Within PW91, tetragonal LiBiCr4O8 (space group I-4m2) (under uniaxial strain of +3.6% in the [100] direction) is found to have an electron band mass of 0.77 m0. Dy2CrGe2 (space group C2/m) was studied in PBE, where its mean atomic volume equals 21 Å3/atom. Within rVV10, CrPtS4 (space group P2/m) (+3% biaxial strain in the (100) plane, other dimensions held) is found to have a density of electronic states g(E) within roughly 0.2 eV on either side of the Fermi level of 0.452 states/eV per atom, a spin polarization around the Fermi energy of 37.78 %, a highest spin magnetic moment among all atomic sites of 2.453 μB, a total energy per atom referenced to zero strain of 18.50 meV/atom and an average in-plane normal stress (+ tensile, − compressive) of 5.068 GPa. tetragonal SrTiO3 (space group P4mm) was studied in r²SCAN, where its mean atomic volume equals 12 Å3/atom. In experiments on SrTiO3 (Pm-3m), the volume is 11.85 Å³/atom (diffraction). Within PET-MAD-S 1.6 (machine-learned potential), cubic Pt2CuAu (space group Fm-3m) (remark: without LO-TO splitting) is found to have a highest optical phonon frequency at Γ of 160 cm^-1. trigonal Cd2SSe (space group P3m1) was studied in PBE, where its calculated minimum vertical band gap equals 0.746 eV. monoclinic Zn4Hg2SeSTe4 (space group C2) was studied in r²SCAN, where its ρ_calc equals 6.314 g cm⁻³, its mean nearest-neighbour (NN) spacing equals 2.561 Å, its a-axis lattice constant equals 6.079 Å, its length of lattice vector b equals 18.28 Å, its c-axis lattice parameter equals 6.078 Å and its conventional-cell β equals 90.54 °. trigonal SnGe (space group P-3m1) was studied in r²SCAN, where its ΔH_f equals 0.0 eV per atom. orthorhombic NbW3Se8 (space group Imm2) (under uniaxial strain of -4.5% in the [001] direction) was studied in PBE+D3(BJ), where its total energy per atom referenced to zero strain equals 25.29 meV/atom and its longitudinal stress in uniaxial tension (+) or compression (−) equals -9.067 GPa. Lu2Ge2O5 (space group P-3m1) (at 6 GPa) was studied in PBE, where its electron band mass equals 0.35 m0. Within PET-OMAD-S (machine-learned potential), InAl2 (space group I4/mmm) is found to have a bulk elastic modulus of 57 GPa. Within PBE+U, Eu2Rh9B6 (space group P6/mmm) is found to have a mean atomic volume of 14 Å3/atom.